DFT results

orthorhombic yttrium scandium nitride (YSc$_{2}$N$_{3}$) (Immm), (001) surface, 19.5 Å film
functional: r2SCAN
ionization energy: 3.71 eV

HfSe$_{2}$ (hafnium(IV) selenide), 2D sheet
functional: LDA
ionization energy: 5.89 eV

C (Fd-3m), (110) surface, 6.3 Å film, hydrogen-capped
functional: HSE06
ionization energy: 3.96 eV

B3 aluminum monophosphide, (110) surface, 15.5 Å film
functional: r²SCAN+D3(BJ)
ionization energy: 6.01 eV

Ga$_{6}$Te$_{3}$SeS$_{2}$, 2D sheet
functional: r²SCAN+rVV10
remark: doubtful
ionization energy: 5.19 eV

columbite-type tin(IV) oxide, (100) surface, 9.6 Å film
functional: PBEsol
ionization energy: 7.75 eV
measured: SnO2 (P42/mnm): ionisation energy 7.9 eV (valence band maximum relative to vacuum)

CdCl2-type cadmium dibromide, 2D sheet, 2 layers
functional: LDA
ionization energy: 7.21 eV

KCl (muriate of potash), (110) surface, 6.8 Å film
functional: HSE06
ionization energy: 6.60 eV
measured: KCl (Fm-3m): ionisation energy 8.72 eV (photoelectric threshold)

CsTlClI (P4mm), (110) surface, 13.7 Å film
functional: PBEsol
ionization energy: 4.88 eV

rock-salt silver monochloride, (001) surface, 5.4 Å film
functional: PBEsol
ionization energy: 5.73 eV
measured: AgCl (Fm-3m): ionisation energy 6 eV (photoemission threshold)

hexagonal molybdenum(IV) telluride, 2D sheet, 1 layer
functional: LDA
ionization energy: 5.15 eV
measured: MoTe2 (P63/mmc): ionisation energy 4.9 eV ((0001) face, photoemission)

baddeleyite-type TiO2 (P21/c), (001) surface, 10.0 Å film
functional: WC
ionization energy: 7.55 eV
measured: TiO2 (P42/mnm): ionisation energy 7.36 eV (single crystal, (001) face, photoelectron spectroscopy)